At the r2SCAN meta-GGA level, Rb₂Ca₂SbBi (P4mm, #99) (uniaxial [100] strain of -1.5%) shows a volume of 41.7 Å³/atom.

According to GGA-PBEsol, TiNiAg (I4mm, #107) has a lowest optical phonon at the zone centre (negative if imaginary) of 164.4 cm⁻¹.

At the GFN1-xTB (tight binding) level, InB₄N₅ (Imm2, #44) (at 3 GPa) (remark: doubtful: it relaxed to a cell whose proportions differ from the given one's by over 8%) shows a volume of 7.7 Å³/atom.

According to r2SCAN meta-GGA, HfSi₆C₂Ge₅ (R3m, #160) has a lowest optical phonon at the zone centre (negative if imaginary) of 38.55 cm⁻¹.

At the GGA-PBEsol level, body-centered cubic Na (ε_biax = -1.5% in the (111) plane) (remark: doubtful: the k-mesh, or the interpolation on it, may be too coarse) shows a volume of 35.7 Å³/atom. In experiments on unstrained Na (Im-3m), the volume is 37.71 Å³/atom (5 K, diffraction).

At the r2SCAN meta-GGA level, Ag₂Ga₂S₃Te (C2, #5) (remark: without LO-TO splitting) shows a top optical phonon of 343 cm-1.

According to DFT-LDA, CdI2-type HfS₂ (uniaxial [11̄00] strain of +1%) has an energy relative to the unstrained cell of 0.827 meV/atom and a uniaxial stress, positive in tension of 1.423 GPa.

At the TASK level, ordered Ga₀.₂₅Al₀.₇₅Sb (P3m1, #156) shows a computed smallest direct gap of 1.245 eV.

According to r2SCAN meta-GGA, InAl₄P₃N₂ (R3m, #160) has a density of 3.335 g/cm³, a mean distance to the nearest neighbour of 2.156 Å, a lattice constant a of 3.604 Å, a lattice constant c of 45.65 Å and a mean distance from the N site to its 4 nearest neighbours of 2.113 Å.

At the LAK level, InZn₅ (P4/mmm, #123) shows a volume of 17.4 Å³/atom.

According to GGA-PBEsol, AgGa2Si5 (C2/m) (remark: without LO-TO splitting) has a top optical phonon of 261 cm-1.

At the GGA-PBEsol level, CaHfNbIr₂ (I4̄m2, #119) (cell parameters taken from CaTiNbIr₂) shows a computed band gap of 0.00 eV.

According to r2SCAN meta-GGA, In₃NAs₂ (P3m1, #156) (ε_biax = -2% in the (101̄0) plane) (remark: without LO-TO splitting) has a top optical phonon of 509 cm-1.

At the rVV10 level, Zr₃SSe₃Te₂ (P3m1, #156) shows an energy of formation of -1.21 eV/atom.

According to GGA-PBEsol, LuGaSe₂ (R3̄m, #166) has a lowest optical phonon at the zone centre (negative if imaginary) of 66.00 cm⁻¹.

At the GGA-PBEsol level, MgAl2Se4 (I-42m) shows a computed smallest direct gap of 2.076 eV.